{"formula": "tetragonal intermetallic MnFe2Co3", "sg": "P4/mmm", "case": "+1.2% biaxial strain in the (110) plane", "xc": "HISS", "theoretical band gap [eV]": 0.00}
{"formula": "rhombohedral titanium nitride (Ti3N4)", "sg": "R-3m", "xc": "r2SCAN", "theoretical band gap [eV]": 0.00, "expt.": "Ti3N4 (phase not stated): optical gap 0.93 eV"}
{"formula": "trigonal BaCoO8Si2Sr2", "sg": "P-3m1", "xc": "CAM-B3LYP", "theoretical band gap [eV]": 7.77}
{"formula": "monoclinic Br3Cl3Na2Te", "sg": "Cm", "xc": "HSE06", "theoretical band gap [eV]": 3.03}
{"formula": "orthorhombic zinc tin oxide (ZnSnO3)", "sg": "Amm2", "xc": "r2SCAN", "theoretical band gap [eV]": 0.90, "expt.": "ZnSnO3 (phase not stated): band gap 3.5 eV (1e+20 carriers per cm³)"}
{"formula": "tetragonal B7N4P3", "sg": "I-4m2", "case": "at 4.5 GPa", "xc": "mBJ", "theoretical band gap [eV]": 1.62}
{"formula": "SrCd2Ag3", "sg": "P6/mmm", "xc": "WC", "theoretical band gap [eV]": 0.00}
{"formula": "MgTlBiCl6", "sg": "P312", "case": "+1.2% biaxial strain in the (11-20) plane", "xc": "RS-DDH", "theoretical band gap [eV]": 5.56}
{"formula": "α-O2Pt", "sg": "P6_3mc", "case": "-2% biaxial strain in the (0001) plane", "xc": "GW (G0W0 from r2SCAN)", "theoretical band gap [eV]": 3.07, "expt.": "O2Pt (P-3m1): band gap 1.8 eV (nanostructure, quoted from Jin et al.)"}
{"formula": "D019 Fe3Sn", "sg": "P63/mmc", "xc": "HSE06", "theoretical band gap [eV]": 0.00}
{"formula": "trigonal intermetallic Li2Zn3", "sg": "P-3m1", "xc": "r2SCAN+SOC", "theoretical band gap [eV]": 0.00}
{"formula": "tetragonal strontium calcium sulfide (SrCaS6)", "sg": "P-4", "xc": "r2SCAN", "theoretical band gap [eV]": 1.87}
{"formula": "gallium nitride (GaN)", "case": "+1% biaxial strain in the (10-10) plane", "xc": "PBE0", "theoretical band gap [eV]": 3.74, "expt.": "unstrained GaN (2H, P63mc): band gap 3.4 eV"}
{"formula": "tetragonal intermetallic Ta2ZnAl", "sg": "I4/mmm", "case": "on the lattice of Ta2AuAl", "xc": "HSE06", "theoretical band gap [eV]": 0.00}
{"formula": "trigonal sodium copper selenide (NaCu3Se2)", "sg": "P-3m1", "xc": "LDA", "remark": "doubtful: it relaxed to a cell whose proportions differ from the given one's by over 8%", "theoretical band gap [eV]": 0.48}
{"formula": "tetragonal lithium aluminum iodide (LiAlI4)", "sg": "I-4", "xc": "r2SCAN+D3(BJ)", "theoretical band gap [eV]": 4.18}
{"formula": "NaHF", "sg": "C2/m", "xc": "DSH", "theoretical band gap [eV]": 13.29}
{"formula": "tetragonal iron copper sulfide (FeCu4S4)", "sg": "I-42m", "case": "+1% uniaxial strain along [001]", "xc": "HSE06", "theoretical band gap [eV]": 0.00}
{"formula": "VF5", "sg": "P4/n", "case": "at 1.5 GPa", "xc": "MS-PBEl", "theoretical band gap [eV]": 3.72}
{"formula": "monoclinic N2O3Sc4", "sg": "C2/m", "xc": "HSE06", "theoretical band gap [eV]": 3.15}
{"formula": "KRbS", "sg": "P42/mmc", "xc": "r2SCAN+rVV10", "theoretical band gap [eV]": 2.25}
{"formula": "rhombohedral yttrium aluminum oxide (YAl3O6)", "sg": "R-3", "xc": "PBEsol", "theoretical band gap [eV]": 5.03}
{"formula": "Ge5Si", "sg": "I-4m2", "case": "+0.8% biaxial strain in the (001) plane", "xc": "SOGGA", "theoretical band gap [eV]": 0.26}
{"formula": "trigonal intermetallic Pt3Pd2", "sg": "P-3m1", "case": "on the lattice of Pt3Au2", "xc": "HSE06", "theoretical band gap [eV]": 0.00}
{"formula": "hexagonal AsCu3Fe3Sb2", "sg": "P-6", "xc": "PBEsol+SOC", "remark": "not the ground state", "theoretical band gap [eV]": 0.00}
{"formula": "trigonal Na2SSnTe2", "sg": "P3m1", "case": "on the lattice of Ag2SnSTe2", "xc": "PBEsol", "theoretical band gap [eV]": 0.00}
{"formula": "trigonal intermetallic CaIn2Sn2", "sg": "P-3m1", "case": "on the lattice of CaIn2Ge2", "xc": "PBEsol", "theoretical band gap [eV]": 0.00}
{"formula": "orthorhombic AsCa2Ge2PRu4", "sg": "Amm2", "xc": "HSE06", "theoretical band gap [eV]": 0.00}
{"formula": "orthorhombic Cu2GeS2Se", "sg": "Imm2", "xc": "HISS", "remark": "doubtful", "theoretical band gap [eV]": 1.25}
{"formula": "rhombohedral cesium rubidium gold antimonide (Cs3Rb2AuSb2)", "sg": "R-3m", "xc": "evGW@r2SCAN", "theoretical band gap [eV]": 2.22}
{"formula": "orthorhombic Al2As3Ga2Sb", "sg": "Amm2", "xc": "HSE06", "theoretical band gap [eV]": 0.88}
{"formula": "rhombohedral AsB2Sb", "sg": "R3m", "xc": "HSE06", "theoretical band gap [eV]": 1.21}